Calculated properties

Q: What does MACE-MPA-0 (machine-learned potential) give for RbK3AuICl2 in Pm?
A: The volume is 38.5 Å³ per atom.

Task: estimate the r2SCAN50 result for K2SiAs2 in Ibam.
Answer: volume 29.1 Å³ per atom

Q: What does r2SCAN meta-GGA give for Hf2SnBiSb2 in Cm?
A: The volume is 24.5 Å³ per atom.

Q: What does r2SCAN meta-GGA give for γ'-MoC (at 4 GPa)?
A: The volume is 10.3 Å³ per atom.

In the lab, InTaO4 (P2/c) shows a volume of 11.98 Å³/atom (diffraction).
Q: What does PET-OMAD-S (machine-learned potential) give for InTaO4 in Cmmm?
A: The volume is 12.4 Å³ per atom.

Q: What does DFT (PBEsol) give for rhombohedral AlGa4As3Sb2 in No. 160 (+2.4% biaxial strain in the (10-10) plane)?
A: The volume is 25.8 Å³ per atom.

Task: estimate the r2SCAN meta-GGA result for monoclinic BiInS2 in No. 13.
Answer: volume 25.8 Å³ per atom

In the lab, Ag3AsS4 (Pmn21) shows a volume of 22.33 Å³/atom (diffraction).
Q: What does r2SCAN meta-GGA give for orthorhombic Ag3AsS4 in No. 31?
A: The volume is 22.6 Å³ per atom.

Task: estimate the HSE06 hybrid DFT result for trigonal Fe7Co2 in No. 162 (remark: doubtful: the cells may be in different spin or electronic states, so their differences needn't come from the stated change).
Answer: volume 10.1 Å³ per atom

Q: What does HSEsol+SOC give for hexagonal NaGeSb in No. 186 (+1% biaxial strain in the (0001) plane)?
A: The volume is 27.6 Å³ per atom.

Task: estimate the PET-OMAD-S (machine-learned potential) result for monoclinic La3YLu2Sb3Bi3 in No. 8.
Answer: volume 31.9 Å³ per atom

Task: estimate the PET-OMat-S (machine-learned potential) result for monoclinic In2Al2NP3 in No. 8.
Answer: volume 20.4 Å³ per atom

Task: estimate the DFT-LDA result for monoclinic AlScCs2Te4 in No. 5 (+1% biaxial strain in the (001) plane).
Answer: volume 38.9 Å³ per atom

In the lab, unstrained Ir3Mo (P63/mmc) shows a volume of 14.29 Å³/atom (diffraction).
Q: What does OFR2 give for D019 Ir3Mo (+2.4% biaxial strain in the (11-20) plane)?
A: The volume is 14.8 Å³ per atom.

Q: What does BEEF-vdW give for Ga3AsSb2 in I-4m2?
A: The volume is 28.4 Å³ per atom.

Q: What does PBEsol+D3(BJ) give for Sr4AsP11 in P1 (remark: doubtful: it relaxed to a cell whose proportions differ from the given one's by over 8%)?
A: The volume is 21.4 Å³ per atom.